Calculated properties

crystal  symmetry  system  lab value  theory  remark  result
tetragonal Al2CaZn2(110) slab  P4/nmm  slab thickness = 6.2 Å  -  HSE06  -  WF 3.70 eV
Sc3AgAu2Al3  P31c  -  -  HISS  -  density of electronic states g(E) within roughly 0.4 eV on either side of the Fermi level 0.211 states/eV per atom
orthorhombic CaGa2Ru(010) slab  Pnma  slab thickness = 10.2 Å  -  HISS  -  calculated bandgap energy 0.00 eV
vacancy-ordered layered perovskite caesium bismuth bromide  -  Te at the Br position (Te_Br) (next to 2 Bi), 1 of 18 replaced  -  r2SCAN  -  cell parameter a 8.029 Å; unit-cell parameter c 10.11 Å; doped-site bond distance d_avg, averaged over the 2 nearest neighbours 3.130 Å; volume change per atom 1.582 %
orthorhombic Ga4La3PdPt3  Imm2  -  -  HSE06  -  volume 21.4 A^3/atom
rhombohedral Bi6I12PbPt  R-3  Te at the I position (Te_I) (3-fold site), 1 of 24 replaced  -  rVV10  -  substitution energy E_sub 1.12 eV
monoclinic Pb4S5Sn(110) slab  C2/m  slab thickness = 7.8 Å  -  LDA  -  electron affinity (EA) 3.93 eV
trigonal S4Sn3Te4V  P3m1  -  -  BEEF-vdW  -  density of electronic states g(E) within roughly 0.4 eV on either side of the Fermi level 0.526 states/eV per atom; spin polarization around the Fermi energy 28.09 %; highest spin moment of any atom 1.447 Bohr magnetons
NbTa10  -  (001)-oriented slab, roughly 7 Å in thickness, corresponding to a {510} face of the cubic parent  -  HSE06  -  calculated bandgap energy 0.00 eV
monoclinic Ag5Mg2Pd5  C2/m  -  -  SevenNet-l3i5 (machine-learned potential)  -  bulk modulus B_0 105 GPa
triclinic As4Ba2In2Sr  P-1  neutral Ba-site vacancy (V_Ba), 36-atom simulation cell, with respect to the elemental phases  -  MACE-MPA-0+D3(BJ) (machine-learned potential)  -  formation enthalpy 3.49 eV
Co2N  P-31m  (11-20) surface, 9.3 Å film  -  PET-OMat-S (machine-learned potential)  -  surface energy per unit area 1.59 J/m²
monoclinic Au2Pd5Zn2  C2/m  neutral Pd-site vacancy (V_Pd) (next to 3 Au, 6 Pd and 3 Zn), 36-atom simulation cell, with respect to the elemental phases  -  r2SCAN  -  formation enthalpy 1.26 eV
Ca2ZnNAs  P21/m  (100) surface, 6.3 Å film  -  PBEsol  -  electron affinity (EA) 2.00 eV
AsP3  R3  neutral P vacancy, 36-atom cell  -  SCAN+rVV10  -  total spin magnetic moment of the cell 1 Bohr magnetons; highest spin moment of any atom 0.276 Bohr magnetons
orthorhombic GeSi3Sn4  Amm2  Al at the Ge position (Al_Ge), 1 of 4 replaced  -  r2SCAN+rVV10  -  substitution energy E_sub 0.55 eV
tetragonal cesium strontium chloride(100) slab  -  slab thickness = 15.5 Å  -  HSE12s  -  ionization potential 7.86 eV
orthorhombic NiSi (nickel monosilicide)  Pmmn  Co at the Si position (Co_Si), 25% Co substitution  -  PBEsol+DMFT  -  largest lasting magnetic moment of any d shell in the paramagnetic regime 0.330 Bohr magnetons; maximum instantaneous local moment of a d shell 1.427 Bohr magnetons
monoclinic S8Sn2TiW  C2/m  -  -  r2SCAN  -  cell parameter a 12.50 Å; b 7.461 Å; unit-cell parameter c 6.918 Å
orthorhombic Ag2InMg8  Imm2  -  -  LDA  doubtful: it includes the strain energy of another functional's geometry  formation energy from the elements -0.11 eV atom⁻¹
ZrPt6Cu  P4/mmm  neutral Cu-on-Pt antisite (next to 4 Cu and 8 Pt), 32-atom cell  -  r2SCAN  -  avg. 1NN radial relaxation around the defect (+ outward, − inward) -0.025 Å; largest host-atom relaxation distance 0.029 Å
Pt3S4SeTe  -  P at the S position (P_S) (site 1 of 2) in a sheet, 1 of 16 replaced  -  HSE06  doubtful  WF 5.25 eV
monoclinic AgLiO4Sb2  Pm  -  -  SOGGA  -  bulk modulus B_0 37 GPa
Ag2Ga4As2Se3S  C2  -  -  PBEsol  -  avg. distance from Se to its 4 NNs 2.529 Å; avg. distance from S to its 4 NNs 2.405 Å
tetragonal Au2Ba4O8Sr  I4/mmm  La at the Ba position (La_Ba), 1 of 12 replaced  -  HSE06  doubtful: the run may have ended in a false, metastable or unconverged electronic or spin state  calculated widest band gap in the vicinity of the Fermi level 2.527 eV; calculated gap between the highest occupied and lowest unoccupied levels 0.000 eV
cubic In2NiPd  Fm-3m  neutral Ni-site vacancy (V_Ni), 32 atoms per supercell  -  PBEsol  -  density of electronic states g(E) within roughly 0.4 eV on either side of the Fermi level 0.434 states/eV per atom
Al2CS  I-42d  (110) surface, 7.1 Å film  -  r2SCAN  -  electron affinity (EA) 3.45 eV
AlC2Ta3 MAX phase  -  Bi at the Al position, 1 in 8  -  PBEsol  -  substitution energy E_sub 2.27 eV
triclinic Ag2Au10Ca  P-1  Zn at the Ag position (Zn_Ag), 1 of 4 replaced  -  r2SCAN  -  cell parameter a 5.599 Å; b 7.157 Å; unit-cell parameter c 7.266 Å; doped-site bond distance d_avg, averaged over the 10 nearest neighbours 2.743 Å; volume change per atom -0.970 %
Sc4CSn2  I4/mmm  (001) surface, 7.4 Å film  -  MS0  -  ionization potential 3.80 eV
orthorhombic InSbSe3  Pnma  -  band gap = 0.92 eV (optical measurement)  PBEsol+D3(BJ)  -  calculated bandgap energy 0.85 eV
Rh5PtAl6  Cmmm  neutral Al vacancy (next to 6 Al, 1 Pt and 7 Rh), 36-atom cell, from the pure elements  -  LDA  doubtful: it includes the strain energy of another functional's geometry  formation enthalpy 2.63 eV